With r2SCAN meta-GGA, we obtain for roquesite (CuInS2) ((001) biaxial strain, ε = +3%) a unit-cell edge length a of 5.687 Å, a unit cell dimension c of 10.68 Å, a theoretical density of 4.661 g/cm3, a mean NN distance of 2.373 Å, a smallest first-neighbour distance of indium of 2.504 Å and a maximum first-shell bond length around indium of 2.504 Å. Experiment gives unstrained CuInS2 (chalcopyrite, I-42d) a density of 4.75 g/cm³. Experiment gives unstrained CuInS2 (I-42d) a = 5.523, c = 11.133 Å (diffraction).
Calculations on SnGeSSe (Pmmn) with DFT (PBEsol) yield a unit-cell edge length a of 3.984 Å, a b-axis lattice constant of 5.653 Å, a unit cell dimension c of 8.030 Å, a theoretical density of 5.554 g/cm3, a mean NN distance of 2.750 Å and a smallest first-neighbour distance of selenium of 2.821 Å.
With HSE06 hybrid DFT, we obtain for KMg4Sb3 (No. 166) a unit-cell edge length a of 4.727 Å, a unit cell dimension c of 37.90 Å, a theoretical density of 3.406 g/cm3, a mean NN distance of 2.900 Å, a smallest first-neighbour distance of magnesium of 2.744 Å and a maximum first-shell bond length around magnesium of 2.974 Å.
Calculations on In3Ni2 (No. 164) with r2SCAN meta-GGA yield a unit-cell edge length a of 4.374 Å, a unit cell dimension c of 5.310 Å, a theoretical density of 8.718 g/cm3 and a mean NN distance of 2.628 Å. In the lab, In3Ni2 (P-3m1) shows a = 4.39, c = 5.3 Å (δ', D5_13).
Calculations on GeSn9 (R3m) (+3% biaxial strain in the (0001) plane) with r2SCAN meta-GGA yield a unit-cell edge length a of 4.725 Å, a unit cell dimension c of 55.30 Å, a theoretical density of 5.316 g/cm3, a mean NN distance of 2.812 Å, a smallest first-neighbour distance of germanium of 2.671 Å and a maximum first-shell bond length around germanium of 2.826 Å.
With r2SCAN meta-GGA, we obtain for AlRu4Ti5 (No. 123) a unit-cell edge length a of 3.085 Å, a unit cell dimension c of 15.45 Å, a theoretical density of 7.573 g/cm3 and a mean NN distance of 2.651 Å.
With r2SCAN meta-GGA, we obtain for Mg3N2 (No. 194) ((0001) biaxial strain, ε = +3%) a unit-cell edge length a of 3.558 Å, a unit cell dimension c of 11.90 Å, a theoretical density of 2.569 g/cm3, a mean NN distance of 2.085 Å, a smallest first-neighbour distance of nitrogen of 2.037 Å and a maximum first-shell bond length around nitrogen of 2.258 Å. In experiments on unstrained Mg3N2 (Ia-3), the density is 2.712 g/cm³ (298 K).
With HSE06 hybrid DFT, we obtain for F3KLi2 (No. 71) ((010) biaxial strain, ε = -0.8%) a unit-cell edge length a of 3.446 Å, a b-axis lattice constant of 4.085 Å, a unit cell dimension c of 9.838 Å, a theoretical density of 2.638 g/cm3, a mean NN distance of 2.026 Å and a smallest first-neighbour distance of potassium of 2.672 Å.
With HSE06 hybrid DFT, we obtain for Cd3LiO4Rb (No. 8) a unit-cell edge length a of 12.01 Å, a b-axis lattice constant of 3.682 Å, a unit cell dimension c of 8.703 Å, a theoretical density of 5.841 g/cm3, a mean NN distance of 2.180 Å and a β (conventional cell) of 133.2 degrees.
Calculations on CdZnSeTe (I212121) (at 6 GPa) with HSE06 hybrid DFT yield a unit-cell edge length a of 5.971 Å, a b-axis lattice constant of 5.985 Å, a unit cell dimension c of 11.71 Å, a theoretical density of 6.101 g/cm3, a mean NN distance of 2.499 Å and a smallest first-neighbour distance of cadmium of 2.608 Å.
Calculations on Li3PS4 (No. 215) with HSE06 hybrid DFT yield a unit-cell edge length a of 5.999 Å, a theoretical density of 1.385 g/cm3 and a mean NN distance of 2.200 Å.
Calculations on KORb (No. 131) with r2SCAN meta-GGA yield a unit-cell edge length a of 4.646 Å, a unit cell dimension c of 6.599 Å, a theoretical density of 3.278 g/cm3 and a mean NN distance of 2.849 Å.
With r2SCAN meta-GGA, we obtain for AgAlSrZn2 (No. 44) a unit-cell edge length a of 4.355 Å, a b-axis lattice constant of 4.359 Å, a unit cell dimension c of 11.12 Å, a theoretical density of 5.559 g/cm3 and a mean NN distance of 2.741 Å.
Calculations on AgAlCd2Te4 (No. 121) (at 6 GPa) with r2SCAN meta-GGA yield a unit-cell edge length a of 6.253 Å, a unit cell dimension c of 12.11 Å, a theoretical density of 6.104 g/cm3, a mean NN distance of 2.619 Å, a smallest first-neighbour distance of tellurium of 2.557 Å and a maximum first-shell bond length around tellurium of 2.733 Å.
Calculations on GaIrRuV (No. 216) (at 1.5 GPa) with r2SCAN meta-GGA yield a unit-cell edge length a of 6.002 Å, a theoretical density of 12.72 g/cm3, a mean NN distance of 2.599 Å, a smallest first-neighbour distance of vanadium of 2.599 Å, a maximum first-shell bond length around vanadium of 2.599 Å and a relative volume change of -0.572 %.
With r2SCAN meta-GGA, we obtain for In2Te5 (No. 87) a unit-cell edge length a of 8.252 Å, a unit cell dimension c of 7.423 Å, a theoretical density of 5.700 g/cm3 and a mean NN distance of 2.864 Å.
With r2SCAN meta-GGA, we obtain for IrLaSi (No. 129) a unit-cell edge length a of 4.097 Å, a unit cell dimension c of 7.884 Å, a theoretical density of 9.016 g/cm3 and a mean NN distance of 2.662 Å.
With r2SCAN meta-GGA, we obtain for Sn2Si3 (C2/m) a unit-cell edge length a of 21.40 Å, a b-axis lattice constant of 4.165 Å, a unit cell dimension c of 5.911 Å, a theoretical density of 4.213 g/cm3, a mean NN distance of 2.457 Å and a β (conventional cell) of 105.7 degrees.
Calculations on Ge5S2SnTe4 (No. 8) with r2SCAN meta-GGA yield a unit-cell edge length a of 18.93 Å, a b-axis lattice constant of 4.102 Å, a unit cell dimension c of 8.742 Å, a theoretical density of 5.454 g/cm3, a mean NN distance of 2.689 Å and a β (conventional cell) of 108.6 degrees.
Calculations on ordered Ge0.75Si0.25 (No. 115) with DFT (PBEsol) yield a unit-cell edge length a of 3.977 Å, a unit cell dimension c of 5.609 Å, a theoretical density of 4.604 g/cm3, a mean NN distance of 2.424 Å, a smallest first-neighbour distance of germanium of 2.415 Å and a maximum first-shell bond length around germanium of 2.452 Å.
Calculations on BSe (No. 166) ((0001) biaxial strain, ε = +2%) with r²SCAN+D3(BJ) yield a unit-cell edge length a of 3.316 Å, a theoretical density of 4.460 g/cm3, a mean NN distance of 1.898 Å, a smallest first-neighbour distance of selenium of 2.118 Å and a maximum first-shell bond length around selenium of 2.118 Å.
Calculations on AgMnO2 (No. 12) ((100) biaxial strain, ε = -1%) with r2SCAN meta-GGA (remark: not the ground state) yield a unit-cell edge length a of 5.600 Å, a b-axis lattice constant of 2.867 Å, a unit cell dimension c of 6.280 Å, a theoretical density of 6.509 g/cm3, a mean NN distance of 1.965 Å and a smallest first-neighbour distance of oxygen of 1.924 Å.
Calculations on α-SSn with r2SCAN meta-GGA yield a unit-cell edge length a of 11.34 Å, a b-axis lattice constant of 3.955 Å, a unit cell dimension c of 4.555 Å, a theoretical density of 4.901 g/cm3, a mean NN distance of 2.638 Å and a smallest first-neighbour distance of tin of 2.638 Å. In experiments on it, a = 11.188, b = 3.977, c = 4.318 Å (295 K, powder XRD, on the paper's own axes) and the density is 5.197 g/cm³ (herzenbergite, calculated from cell, X-ray).
With r2SCAN meta-GGA, we obtain for stannite Cu2ZnSiTe4 (I-42m) a unit-cell edge length a of 5.978 Å, a unit cell dimension c of 11.90 Å, a theoretical density of 5.708 g/cm3, a mean NN distance of 2.570 Å, a smallest first-neighbour distance of zinc of 2.672 Å and a maximum first-shell bond length around zinc of 2.672 Å. In experiments on it, a = 5.98, c = 11.78 Å (tetragonal) and the density is 5.77 g/cm³ (stannite, 300 K, X-ray).